Simulation summary

Pd8Te (space group I4/mmm, no. 139) was studied in DFT-LDA, where its near-Fermi-level density of states (DOS, window half-width ≈ 0.2 eV) equals 1.071 states/eV per atom.

Within r²SCAN, TiMoTaSe6 (space group P3m1, no. 156) is found to have a near-Fermi-level density of states (DOS, window half-width ≈ 0.2 eV) of 0.447 states/eV per atom.

Within GFN1-xTB (tight binding), wurtzite BP (space group P63mc) (+1.5% biaxial strain in the (11-20) plane) is found to have a mean atomic volume of 12 A^3/atom. Experimentally, unstrained BP (F-43m) has a volume of 11.68 Å³/atom (diffraction).

Mg6HgO7 (space group Immm, no. 71) was studied in PET-OMAD-S (machine-learned potential) (remark: without LO-TO splitting), where its highest-frequency Γ mode without LO–TO splitting equals 617 1/cm.

LiSbF6 (space group Fm-3m, no. 225) was studied in r²SCAN, where its total (electronic + ionic) dielectric constant equals 5.

Within r²SCAN, NbMoSi4C6 (space group Pmm2, no. 25) is found to have an E_f of 0.0 eV per atom.

Within r²SCAN+D3(BJ)-ATM, ZrNbWPd (space group Immm, no. 71) (+2% [010] uniaxial strain) is found to have a mean atomic volume of 17 A^3/atom.

Within GGA-PBEsol, ScInF4 (space group C2/c) (remark: doubtful) is found to have an electron effective mass of 2.05 m0.